With PBEsol, we obtain for Cu1 Si2 Zr1 (P4/nmm) an average DOS within approximately ±0.4 eV of the Fermi level of 0.346 states/eV per atom.
With PBE, we obtain for a (010) slab of As4 Ba3 Cd2 (C2/m) (4.7 Å film) an E_vac − E_CBM of 2.46 eV.
Calculations on In3GaAl2N6 (P3m1) with HSE06 yield a calculated largest eigenvalue gap in the neighborhood of the Fermi level of 1.262 eV and a calculated HOMO-LUMO gap of 1.262 eV.
With PBE, we obtain for a neutral lead-on-aluminum antisite defect (Pb_Al) in Al1 Nb1 O6 Pb2 (P4/mmm) (40-atom cell) (remark: doubtful) a total spin moment per cell of 0.000 Bohr magnetons and a maximum local spin moment of 0.000 Bohr magnetons.
Calculations on a neutral Zn vacancy (site 2 of 5) in Zn5SSe3Te (Imm2) (30-atom cell) with HSE06@PBE yield a calculated largest eigenvalue gap in the neighborhood of the Fermi level of 1.346 eV and a calculated HOMO-LUMO gap of 1.346 eV.
Calculations on Hf1 N2 V1 (P-6m2) with PBEsol yield a unit cell dimension a of 3.564 Å, a c of 4.285 Å, a theoretical density of 9.069 g/cm³, a mean nearest-neighbor separation of 2.058 Å and a minimum interatomic distance of 2.058 Å.
Calculations on C54 TiSi2 (Fddd) with PBE yield an E_form of -0.56 eV/atom. When it is measured, the formation enthalpy is -42.9 kcal/mol (orthorhombic).
With MACE-MPA-0 (machine-learned potential), we obtain for Ir2 Mo1 Si2 Zr1 (Pmn2_1) a modulus of rigidity (Hill average) of 97.39 GPa, a Young's modulus (Voigt–Reuss–Hill average) of 255.7 GPa, a Poisson's ratio (Voigt–Reuss–Hill average) of 0.313, a longitudinal acoustic velocity (polycrystalline average) of 5.576 km s⁻¹, a S-wave velocity of the polycrystalline material of 2.910 km s⁻¹ and an elastic Debye temperature θD of 392.1 K.
Calculations on the (11-20) surface of PbSiC2 (R3m) (5.1 Å film) with PBEsol yield a workfunction of 4.77 eV.
Calculations on a (11-20) slab of C1 Ge1 Pb2 (R3m) (4.9 Å film) with PET-OMat-S (machine-learned potential) yield a surface energy per unit area of 0.51 J/m^2.
Calculations on the neutral germanium vacancy (V_Ge) (6-fold site) in Ge5 N8 Sn1 (F-43m) (28-atom cell) with PBE yield a maximum local spin moment of 0.235 Bohr magnetons.
Calculations on a (110) slab of In1 Sb1 (11.7 Å film) with PBE yield an ionization potential (IP) of 4.53 eV. Experimentally, it has an ionisation energy of 4.77 eV (single crystal, (110) face, 300 K, p-type, 5e14 cm-3, photoelectric emission).
Calculations on a (11-20) slab of Cd1 Se2 Zn1 (R3m) (8.4 Å film) with LDA yield a calculated direct band gap of 1.434 eV. In the lab, bulk Cd1 Se2 Zn1 (alloy, F-43m) shows a band gap of 2.1 eV (experimental value quoted from Adachi's 2009 compilation).
Calculations on a (110) slab of Al2 Pt1 Rh1 (P4/mmm) (4.4 Å film) with r2SCAN yield a workfunction of 4.96 eV.
With PET-MAD-S 1.6 (machine-learned potential), we obtain for a (010) slab of Al3 Zn2 (Immm) (21.3 Å film) a surface energy per unit area of 1.08 J/m^2.
Calculations on the neutral tin self-interstitial (Sn_i) in Si1 Sn1 (P3m1) (36-atom cell, Si-rich) with PBEsol (remark: doubtful: it includes the strain energy of another functional's geometry) yield a ΔEf of 1.54 eV.